Crystal; Symmetry; System; Functional; Result
SnGaLiO₄; P4₁22; -; r²SCAN+rVV10; electron effective mass 0.33 m_0
SrPbO₄H₄; P2; -; r²SCAN+rVV10; ΔH_f -1.54 eV per atom
Zn₂PdHf₂; I4/mmm; -; PBEsol; magnetic moment per atom 0.00 μB/atom
matlockite-type SrBrF; -; -; PBEsol ΔSCF, scaled to measurement; "energy of the first 4f→5d absorption band of Ce³⁺ 4.44 eV; emission energy E_em of the 5d → 4f transition of Ce³⁺ 3.94 eV"
Na₃YO₄H₂; R-3m; -; HSE06; theoretical band gap 5.47 eV
PbP₂O₇; P2₁; -; G₀W₀@r²SCAN; theoretical G₀W₀ quasiparticle band gap 4.70 eV
ReSi2; I4/mmm; (110) surface; PBE; surface energy σ 0.42 J m⁻²
MgCu2-type Pd₂Ba (111) surface; -; -; r²SCAN+rVV10; work function Φ 2.32 eV